Formula  Space group  Case  Theory  Remark  Result  experiment
RuPtGeSi  Pmn2_1, No. 31  -  SevenNet-0 (machine-learned potential)  -  bulk modulus 139 GPa  -
Mg5CuO6  Cmmm, No. 65  at 5 GPa  DFT (PBEsol)  -  volume 9.0 Å³/atom  -
Mo3S5Se  -  sheet  DFT (PBEsol)  doubtful  ionization potential 5.71 eV  -
Hf2TiC3  I4/mmm, No. 139  -  rSCAN  -  volume 11.8 Å³/atom  -
LiTaO3  Amm2, No. 38  -  r2SCAN meta-GGA  -  formation energy -2.83 eV/atom  LiTaO3 (rhombohedral, R3c): formation enthalpy -1416 kJ/mol (powder, 298 K, oxide melt solution calorimetry with thermochemical cycle)
spinel Si3N4  -  -  vdW-DF-cx  -  energy relative to the I-43d structure -38.69 meV/atom  -
ordered SrHf0.5Zr0.5O3  P4/mmm, No. 123  -  SevenNet-0 (machine-learned potential)  -  formation energy -3.31 eV/atom  -
LaSb5O12  R-3m  -  PW91  -  calculated smallest direct gap 3.178 eV  -
AuGaTe2  P3m1, No. 156  -  r²SCAN+D4  -  density of states within about 0.2 eV of the Fermi level 0.311 states/eV per atom  -
NaLaHf2O6  Pmm2, No. 25  -  DFT (PBEsol)  -  density 7.563 g/cm³; mean distance to the nearest neighbour 2.129 Å; lattice constant a 4.043 Å; lattice constant b 8.197 Å; lattice constant c 4.074 Å; mean distance from the La site to its 4 nearest neighbours 2.581 Å  -
C36 TiCo2  -  under uniaxial strain of +2% in the [0001] direction, other dimensions fixed  DFT (PBEsol)  -  mean distance to the nearest neighbour 2.445 Å; shortest distance from Ti to its first shell of neighbours 2.711 Å; longest distance from Ti to its first shell of neighbours 2.889 Å  -
Pt2Y  Fd-3m  -  DFT-LDA  -  volume 17.9 Å³/atom  volume 18.34 Å³/atom (diffraction)
TiPtS4  P3m1, No. 156  -  MACE-MPA-0+D3(BJ) (machine-learned potential)  -  shear modulus (Hill average) 27.50 GPa; Young's modulus (Hill average) 70.66 GPa; elastic constant C11 162.7 GPa; elastic constant C12 54.80 GPa; elastic constant C13 17.88 GPa; elastic constant C33 59.83 GPa  -
ordered Hf0.5Zr0.5  P-6m2, No. 187  -  DFT (PBE)  -  lowest optical phonon at the zone centre (negative if imaginary) 84.61 cm⁻¹  -
AuAgO8Cl2  R3m, No. 160  fixed AuAgO8Br2 cell  DFT-LDA  -  calculated smallest direct gap 1.181 eV  -
WTiO4  Cmmm  -  DFT (PBEsol)  -  longest distance from Ti to its first shell of neighbours 1.994 Å  -
ordered Hf0.5Zr0.5Se2  R-3m, No. 166  at 6 GPa  PET-MAD-S 1.6 (machine-learned potential)  -  volume 20.7 Å³/atom  -
SnSi5C6  P3m1  at 15 GPa  HSE06@PBE  -  calculated band gap 1.56 eV  -
rock salt InN  -  -  SevenNet-0 (machine-learned potential)  -  longitudinal speed of sound in a polycrystal 5.585 km/s; transverse speed of sound in a polycrystal 2.885 km/s; elastic Debye temperature 408.2 K  InN (P63mc): Debye temperature 674 K (300 K)
GaP  -  under biaxial strain of +2.4% in the (001) plane, other dimensions fixed  PBE+D3  without LO-TO splitting  highest zone-center phonon 339 cm-1  unstrained GaP (zinc blende, F-43m): highest zone-centre phonon 367.3 cm⁻¹ (300 K, Raman scattering)
LiMg2  P6_3/mmc, No. 194  -  PET-OMat-S (machine-learned potential)  -  volume 21.6 Å³/atom  -
WSe3  P-42_1m, No. 113  -  PET-MAD-S 1.6 (machine-learned potential)  without LO-TO splitting  highest zone-center phonon 357 cm-1  -
SrZrO2  R3m  -  HSE06@PBE  -  calculated smallest direct gap 1.112 eV  -
CsKTe  F-43m, No. 216  -  GW (G₀W₀@PBE)  -  calculated band gap 3.37 eV  -
ordered Al0.6In0.4N  R-3m, No. 166  -  DFT (PBE)  doubtful: it includes the strain energy of another functional's geometry  formation energy -0.45 eV/atom  -
ScBiFe2O6  R3, No. 146  -  PBE+U  -  calculated gap between filled and empty bands at the mesh's k-points, which can be wider than the band gap (0 if under 0.1 eV) 2.30 eV  -
Ba2CaMoO6  Fm-3m  -  HSE06@PBE  -  calculated band gap 3.94 eV  -
ZrO2  Fm-3m, No. 225  fixed CeO2 cell  DFT (PBE)  -  calculated band gap 2.74 eV  unstrained ZrO2 (P21/c): band gap 5.5 eV
MoSTe  -  free-standing 2D crystal, -1% equibiaxial in-plane strain  r2SCAN meta-GGA  -  calculated band gap 1.23 eV  -
HgIn  P-6m2  -  r2SCAN meta-GGA  doubtful  mean Fermi velocity 12.50 10⁵ m/s  -
LiCuAl2  P-3m1, No. 164  fixed PdCuAl2 cell  DFT (PBE)  -  density of states within about 0.2 eV of the Fermi level 0.428 states/eV per atom; mean Fermi velocity 9.114 10⁵ m/s  -
Sn3Ge3N8  R-3m  -  PET-OMAD-S (machine-learned potential)  -  volume 11.6 Å³/atom  -